First-principles data

PbZn3 (space group Pm-3m) by PBE => volume 20.5 Å³ per atom
LiBiSb7InTe14 (space group Pm) by PBE+D3(BJ) => volume 30.7 Å³ per atom
WGeSn (space group C2/m) by PBEsol => formation energy 0.19 eV per atom
MnO (space group R-3m), Cl substituting for O, 1 in 14 by r2SCAN => calculated widest gap near the Fermi level 1.679 eV, calculated gap between filled and empty levels 0.000 eV [observed: undoped MnO (Fm-3m): band gap = 3.6 eV (298 K)]
orthorhombic HgO, substitutional F on the O site (F_O), sublattice concentration 1/16 by PBE+D3(BJ) => calculated widest gap near the Fermi level 0.622 eV, calculated gap between filled and empty levels 0.000 eV [observed: undoped HgO (Pnma): band gap = 2.2 eV (at an unstated temperature)]
Ge5SiN8 (space group Pm), Bi substituting for Ge (site 1 of 5), 1 in 10 by r2SCAN => lattice constant a 7.960 Å, lattice constant b 3.102 Å, lattice constant c 8.019 Å, mean distance from the doped site to its 4 nearest neighbours 2.127 Å, change in volume per atom 4.012 %
ordered Sn0.125Si0.375Ge0.5 (space group R3m), neutral Ge monovacancy (V_Ge) (site 4 of 4), 32-atom supercell by GFN1-xTB (tight binding) => density of states within about 0.4 eV of the Fermi level 0.248 states/eV per atom
ordered MoS0.5Se1.5 (space group Imm2), neutral Mo monovacancy (V_Mo) (next to 2 S and 4 Se), 24-atom supercell by r2SCAN => calculated widest gap near the Fermi level 0.381 eV, calculated gap between filled and empty levels 0.017 eV
CoTh2N3 (1 0 0) surface (space group Immm), 3.5 Å slab by r2SCAN (remark: doubtful) => net magnetic moment 0.20 μB per atom
epsilon-Ti2N by TPSS => density of states within about 0.4 eV of the Fermi level 0.515 states/eV per atom
GaIn2As3 (1 0 0) surface (space group I-4m2), 6.3 Å slab by PBE+D3(BJ) (remark: doubtful: it includes the strain energy of another functional's geometry) => surface energy 0.72 J/m²
CdHgZnS3 (space group P3m1) by PET-OMat-S (machine-learned potential) => bulk modulus 55 GPa